- HfS2Se2Sn (P-1): r2SCAN+D3(BJ) lattice constant a 3.707 Å, lattice constant b 6.464 Å, lattice constant c 7.176 Å, density 5.835 g/cm³, mean distance to the nearest neighbour 2.604 Å, mean distance from Hf to its 6 nearest neighbours 2.634 Å
- GaIn3S2Se2 (Cm), P = 3 GPa: r2SCAN+D3(BJ) lattice constant a 11.41 Å, lattice constant b 3.895 Å, lattice constant c 8.573 Å, density 5.939 g/cm³, mean distance to the nearest neighbour 2.510 Å, shortest distance from Se to its first shell of neighbours 2.455 Å
- AlB4N5 (Imm2), (001) in-plane biaxial strain of +1%: DFT (r2SCAN) lattice constant a 2.684 Å, lattice constant b 13.53 Å, lattice constant c 3.747 Å, density 3.423 g/cm³, mean distance to the nearest neighbour 1.599 Å, shortest distance from B to its first shell of neighbours 1.548 Å
- GeSi3 (R-3), -0.5% uniaxial strain along [0001]: DFT (r2SCAN) lattice constant a 9.515 Å, lattice constant c 5.774 Å, density 3.453 g/cm³, mean distance to the nearest neighbour 2.344 Å, shortest distance from Ge to its first shell of neighbours 2.430 Å, longest distance from Ge to its first shell of neighbours 2.445 Å
- chalcopyrite silver gallium sulfide (I-42d), ε_[001] = +1.5%, uniaxial: DFT (r2SCAN) lattice constant a 5.722 Å, lattice constant c 10.55 Å, density 4.649 g/cm³, mean distance to the nearest neighbour 2.355 Å, shortest distance from Ag to its first shell of neighbours 2.554 Å, longest distance from Ag to its first shell of neighbours 2.554 Å [measured: unstrained AgGaS2 (chalcopyrite, I-42d): a = 5.755, c = 10.28 Å (298 K), density 4.72 g/cm³ (X-ray)]
- α-cristobalite silica: hybrid DFT (HSE06) lattice constant a 5.074 Å, lattice constant c 7.095 Å, density 2.185 g/cm³, mean distance to the nearest neighbour 1.608 Å, shortest distance from O to its first shell of neighbours 1.608 Å, longest distance from O to its first shell of neighbours 1.609 Å [measured: a = 4.97, c = 6.93 Å (low cristobalite), density 2.3 g/cm³ (cristobalite, listed as specific gravity)]
- F3KLi2 (Immm), (010) in-plane biaxial strain of -0.8%: hybrid DFT (HSE06) lattice constant a 3.446 Å, lattice constant b 4.085 Å, lattice constant c 9.838 Å, density 2.638 g/cm³, mean distance to the nearest neighbour 2.026 Å, shortest distance from K to its first shell of neighbours 2.672 Å
- As2BIn4PSb2 (Cm): DFT (r2SCAN) lattice constant a 14.04 Å, lattice constant b 4.204 Å, lattice constant c 10.34 Å, density 5.540 g/cm³, mean distance to the nearest neighbour 2.439 Å, β of the conventional cell 118.5 °
- chromium tetraboride (Immm), (001) in-plane biaxial strain of -1.6%: DFT (r2SCAN) lattice constant a 2.803 Å, lattice constant b 4.656 Å, lattice constant c 5.474 Å, density 4.427 g/cm³, mean distance to the nearest neighbour 1.793 Å, shortest distance from B to its first shell of neighbours 1.720 Å [measured: CrB4 (Immm): a = 2.866, b = 4.744, c = 5.477 Å (diffraction, on the paper's own axes); unstrained CrB4 (orthorhombic, Pnnm): density 4.25 g/cm³]
- O4TiW (Imm2): DFT (PBEsol) lattice constant a 3.998 Å, lattice constant b 6.546 Å, lattice constant c 7.356 Å, density 5.101 g/cm³, mean distance to the nearest neighbour 1.872 Å
- Ta2O5 (Cmmm), at 3 GPa: DFT (PBEsol) lattice constant a 3.828 Å, lattice constant b 12.96 Å, lattice constant c 3.852 Å, density 7.682 g/cm³, mean distance to the nearest neighbour 1.928 Å, shortest distance from O to its first shell of neighbours 1.895 Å [measured: Ta2O5 (rhombic) at ambient pressure: density 8.2 g/cm³]
- TiIrRhIn (I-4m2), -0.5% biaxial strain in the (001) plane: DFT (r2SCAN) lattice constant a 4.198 Å, lattice constant c 7.039 Å, density 12.25 g/cm³, mean distance to the nearest neighbour 2.739 Å, shortest distance from Ti to its first shell of neighbours 2.739 Å, longest distance from Ti to its first shell of neighbours 2.969 Å
- BNiTa (Cmcm): DFT (r2SCAN) lattice constant a 3.267 Å, lattice constant b 13.21 Å, lattice constant c 3.052 Å, density 12.63 g/cm³, mean distance to the nearest neighbour 2.136 Å
- AlSiP (R3m): DFT (r2SCAN) lattice constant a 3.852 Å, lattice constant c 28.66 Å, density 2.328 g/cm³, mean distance to the nearest neighbour 2.335 Å, shortest distance from Si to its first shell of neighbours 2.285 Å, longest distance from Si to its first shell of neighbours 2.484 Å
- CuInSiS4 (I-4), -0.5% biaxial strain in the (001) plane: DFT (r2SCAN) lattice constant a 5.568 Å, lattice constant c 9.804 Å, density 3.657 g/cm³, mean distance to the nearest neighbour 2.208 Å, shortest distance from Cu to its first shell of neighbours 2.299 Å, longest distance from Cu to its first shell of neighbours 2.299 Å
- bismuth antimonide (R3m): DFT (PBEsol) lattice constant a 4.430 Å, lattice constant c 11.37 Å, density 8.527 g/cm³, mean distance to the nearest neighbour 3.007 Å [measured: BiSb (R-3m): density 8.392 g/cm³ (284.15 K, specific gravity of Bi-Sb alloy)]